Computed values

rutile ruthenia (+3% biaxial strain in the (110) plane) was studied in DFT (r2SCAN), where its near-Fermi-level density of states (DOS, window half-width ≈ 0.2 eV) equals 0.522 states/eV per atom, its Drude plasma energy ħω_p averaged over directions equals 3.311 eV, its directionally averaged resistivity–mean free path product equals 15.01 10⁻¹⁶ Ω m², its E(ε) − E(0) equals 37.43 meV per atom and its mean in-plane normal stress in the tension-positive convention equals 18.13 GPa. As measured, unstrained RuO2 (P42/mnm) has a plasma energy of 5.22 eV (Drude term of Drude-Lorentz fit, bulk). Within hybrid DFT (HSE06), β-gallium mononitride (+2.4% biaxial strain in the (110) plane, other dimensions held) is found to have a computed band gap of 2.59 eV. Measurements on unstrained GaN (zincblende, F-43m) find a band gap of 3.3 eV (low temperature). Pb2CdS2Se (P-3m1, trigonal) was studied in DFT (r2SCAN), where its conduction-band effective mass equals 0.27 m0. Within rVV10, ReMo3S4Se2Te2 (P3m1, trigonal) is found to have a near-Fermi-level density of states (DOS, window half-width ≈ 0.4 eV) of 0.312 states/eV per atom, a G_H of 26.35 GPa, a Hill Young's modulus E_H of 67.46 GPa, a c11 of 145.8 GPa, a c12 of 67.07 GPa and a c13 of 13.86 GPa. Within DFT (PBEsol), SrTiO3 (R-3) (+3% biaxial strain in the (10-10) plane) (remark: without LO-TO splitting) is found to have a highest optical phonon frequency at Γ of 674 cm-1. In experiments on unstrained SrTiO3 (cubic perovskite, Pm-3m), the highest zone-centre phonon is 544 cm⁻¹ (single crystal, 300 K, infrared ellipsometry). Be2Si2As3P (C2, monoclinic) was studied in r2SCAN+D3(BJ), where its orientationally averaged effective hole mass (harmonic average) equals 0.248 m0. Within rVV10, CaMnBr5Cl (P1) is found to have a lowest optical-branch frequency at the BZ center (negative for an imaginary mode) of 19.25 cm-1. TiRh3 (Pm-3m) (-3% uniaxial strain along [001]) was studied in DFT (r2SCAN) (remark: without LO-TO splitting), where its highest optical phonon frequency at Γ equals 227 cm-1.